tetragonal Zn3S2Se in I-4m2, tetragonal; PET-MAD-S 1.6 (machine-learned potential); mean lattice thermal conductivity at 300 K 18.39 W/(m K); lattice thermal conductivity across the c axis at 300 K 19.86 W/(m K); mean lattice thermal conductivity at 300 K with a single isotope of each element 19.44 W/(m K)
fluorite CdF2 in Fm-3m; PBEsol; hole mass (harmonic mean over directions) 2.744 m_e
wurtzite BeO, -1.5% biaxial strain in the (0001) plane; PBE; energy relative to the unstrained cell 5.761 meV/atom; mean in-plane stress, positive in tension -8.278 GPa
zinc-blende GaP in F-43m; WC; mean electron mass 0.31 electron masses [measured: electron mass = 0.35 m_e (zincblende)]
hexagonal TaVN2 in P-6m2, hexagonal; r2SCAN (remark: without LO-TO splitting); top optical phonon 689 cm⁻¹
2H-LiNbS2 in P6_3/mmc, hexagonal, at 6 GPa; GW (G₀W₀@PBE); calculated band gap 1.06 eV
monoclinic B6Sb5As in Cm, monoclinic; PBEsol; hole mass (harmonic mean over directions) 0.212 m_e; shear modulus (Hill average) 90.82 GPa; Young's modulus (Hill average) 213.9 GPa; highest zone-centre vibration of the computed cell 650.9 cm⁻¹; energy of mixing from BAs and BSb in the F-43m structure 22.27 meV/atom; Poisson's ratio (Hill average) 0.178
CdI2-type PdTe2, at 1 GPa; PBEsol; lattice constant a 4.026 Å; lattice constant c 5.035 Å; density 8.497 g/cm³; mean distance to the nearest neighbour 2.691 Å; shortest distance from Pd to its first shell of neighbours 2.691 Å; longest distance from Pd to its first shell of neighbours 2.691 Å [measured: PdTe2 (Cd(OH)2 type, P-3m1) at ambient pressure: a = 4.037, c = 5.126 Å (293 K, X-ray powder diffraction); PdTe2 (CdI2 type, P-3m1) at ambient pressure: density = 8.29 g/cm³ (polycrystal)]
rhombohedral CaCP2 in R-3m, rhombohedral; AM05 (remark: doubtful); mean electron mass 0.25 electron masses
monoclinic B4PN3 in Cm, monoclinic; r2SCAN+rVV10; mean electron mass 0.43 electron masses
WMoN2 in P-6m2; PBEsol; energy of formation -0.41 eV per atom
hexagonal LaAlSi in P-6m2, hexagonal, on the lattice of SrAlSi; PW91; mean Fermi velocity 4.191 10⁵ m/s
rhombohedral CdCS3 in R-3c, rhombohedral; PBEsol (remark: without LO-TO splitting); top optical phonon 907 cm⁻¹
AlGaN2 in R-3m; optB86b-vdW; volume 8.9 Å³ per atom
cubic Li2O in Fm-3m, cubic, +2% biaxial strain in the (001) plane, other dimensions held; PET-OMAD-S (machine-learned potential); energy relative to the unstrained cell 4.264 meV/atom; mean in-plane stress, positive in tension 4.135 GPa
tetragonal YNi2B2C in I4/mmm, tetragonal, -1% biaxial strain in the (001) plane; PBEsol; density of states within about 0.2 eV of the Fermi level 0.487 states/eV per atom; Drude plasma energy (mean over directions) 4.656 eV; Drude plasma energy (in the basal plane) 4.751 eV; Drude plasma energy (along c) 4.459 eV; resistivity times mean free path, ρλ (mean over directions) 9.829 10⁻¹⁶ Ω m²; resistivity times mean free path, ρλ (in the basal plane) 9.588 10⁻¹⁶ Ω m² [measured: unstrained YNi2B2C (I4/mmm): plasma energy = 4.25 eV (by reflectance and electron energy loss), plasma energy = 4.25 eV (reflectance and EELS)]